FK in No. 225 / r2SCAN0 / bulk modulus K: 36 GPa [lab value: bulk modulus = 31.7 GPa (295 K, average of room-temperature measurements in Landolt-Börnstein)]
BaO₈SeV₂ in No. 62 / HSEsol / calculated band gap: 3.33 eV [lab value: band gap = 2.13 eV (powder, UV-vis diffuse reflectance)]
I₄STl₆ in No. 128 / RPBE (remark: it relaxed far from the starting structure) / calculated minimum vertical gap between the valence and conduction bands: 2.24 eV [lab value: band gap = 2.04 eV]
BiSbTeSe2 in R3m, on the r2SCAN+rVV10 structure / r2SCAN+rVV10 with independent particles and G0W0's gap (remark: at long wavelengths) / RI: 4.71 / birefringence: 0.368